DFT results

Compound; Symmetry; Case; Theory; Remark; Result; measured
tetragonal GaCo₂Sc₃; P4/mmm; -; HSE06; without LO-TO splitting; highest zone-center phonon frequency 264 cm⁻¹; -
cubic Sn₂Pd; Fm-3m; -; r2SCAN+rVV10; -; formation energy -0.39 eV per atom; Sn2Pd (I41/acd): formation enthalpy -150 kJ/mol, or -0.518 eV per atom (at 300 K, by direct drop calorimetry)
WC-type molybdenum monocarbide; -; +1% biaxial strain in the (10-10) plane; HSE06; -; lowest optical phonon at the zone centre (negative if imaginary) 504.2 cm⁻¹; -
Nb2AuC; R-3m; +0.5% biaxial strain in the (10-10) plane; HSE06; -; lowest optical phonon at the zone centre (negative if imaginary) 73.33 cm⁻¹; -
tetragonal SnHf₂GeO₈; I-4m2; -; r2SCAN+D3(BJ)-ATM; -; formation energy -2.70 eV per atom; -
orthorhombic calcium titanate; -; -; HSE06; -; volume 11.1 Å³ per atom; volume 11.18 Å³/atom (diffraction)
tetragonal ZrHf₂CN₂; I4/mmm; -; LDA; -; density of states within about 0.2 eV of the Fermi level 0.241 states/eV per atom; -
Ga3Al2P3Sb2; Imm2; -3% biaxial strain in the (001) plane, other dimensions held; mBEEF; -; computed band gap 0.43 eV; -
Cu3Au-type Ir₃Hf; -; +2.25% shear strain between [001] and [110]; MS-B86bl; -; "density of states within about 0.2 eV of the Fermi level 0.662 states/eV per atom; mean Fermi velocity 5.115 10⁵ m/s; energy relative to the unstrained cell 5.532 meV/atom; shear stress 5.239 GPa"; -
cubic Pd₇InAu₄; P-43m; -; SevenNet-0 (machine-learned potential); -; highest zone-centre vibration of the computed cell 170.4 cm⁻¹; -
tetragonal VTa₅; P4/mmm; -; SevenNet-l3i5 (machine-learned potential); -; formation energy 0.00 eV per atom; -
tetragonal Ni₂PtPd; P4/mmm; -; SevenNet-0 (machine-learned potential); -; volume 13.4 Å³ per atom; -